DFT results

[r2SCAN meta-GGA] Co9Si4B2 in I-42m, (110) surface: surface energy = 2.41 J/m2
[HSE06 hybrid DFT] V2La5O12 in C2/m: energy of formation = -3.25 eV/atom
[r2SCAN meta-GGA] MgNi2Sn in Fm-3m: density = 7.58 g/cm³, energy above competing phases = 14 meV/atom, cohesive energy = 3.80 eV/atom, states at Fermi level = 0.48 per eV per atom
[r2SCAN+DMFT at 600 K with a fixed double counting] Mn7Fe in Fm-3m: magnetic ions' share of the states at the poorer edge of the gap by DMFT, taken as 0 if there is no gap or a wide band sets it = 0.00 %
[r2SCAN meta-GGA] ordered Hf0.25Zr0.75C in Pm-3m: density = 8.03 g/cm³, energy above competing phases = 4 meV/atom, cohesive energy = 7.76 eV/atom, states at Fermi level = 0.12 per eV per atom
[r2SCAN meta-GGA] Ni2LaGeH in Cmcm: volume = 14.3 Å³/atom
[r2SCAN+U] Sr4Mn3O10 in Cmce: bulk modulus = 116 GPa
[r2SCAN meta-GGA] HgMg2Te3 in Cc, (101) surface: surface energy = 0.30 J/m2
[r2SCAN+U+rVV10] NaCu3F7 in C2/c: volume = 11.6 Å³/atom; vs experimental value: volume = 12.06 Å³/atom (diffraction)
[r2SCAN+rVV10] AgGeF6 in P-1: shear modulus = 19 GPa, Young's modulus = 49 GPa
[r2SCAN meta-GGA] Ca2(Se2O5)(SeO3) in P-1: energy of formation = -1.76 eV/atom
[r2SCAN meta-GGA] CaK2Br4 in Pbam: net moment = 0.00 μB/atom